Compound & Symmetry & System & Functional & V/N [Å³/atom] & experiment \\
\hline
Hf$_5$Te$_4$ & I4/m & - & r2SCAN meta-GGA & 24 & - \\
Sc$_6$Bi$_2$P & P$\bar{6}$2m & - & SCAN+rVV10 & 22 & - \\
CsCuSe & P63/mmc & - & PET-OMAD-S (machine-learned potential) & 27 & - \\
Hf$_3$MoC$_2$N$_2$ & R$\bar{3}$m & - & r2SCAN meta-GGA & 11 & - \\
Cd5SeTe4 & I-4m2 & - & r2SCAN meta-GGA & 34 & - \\
BaSe & Pm$\bar{3}$m & - & DFT (PBEsol) & 30 & BaSe (Fm-3m): volume 35.94 Å³/atom (diffraction) \\
BiAsTe$_3$ & P2$_1$/m & - & DFT (PBEsol) & 32 & - \\
Nb$_2$Ge & I4/mmm & - & PET-MAD-S 1.6 (machine-learned potential) & 17 & - \\
CaBeSe2 & I-42d & - & r2SCAN meta-GGA & 22 & - \\
GeSe & P63/mmc & +1.2% biaxial strain in the (10-10) plane & OFR2 & 22 & unstrained GeSe (Pnma): volume 22.57 Å³/atom (diffraction) \\
Nb3HfO8 & Pmmm & - & PET-OMAD-S (machine-learned potential) & 12 & - \\
YbIn$_2$O$_4$ & C2/m & - & r2SCAN meta-GGA & 14 & - \\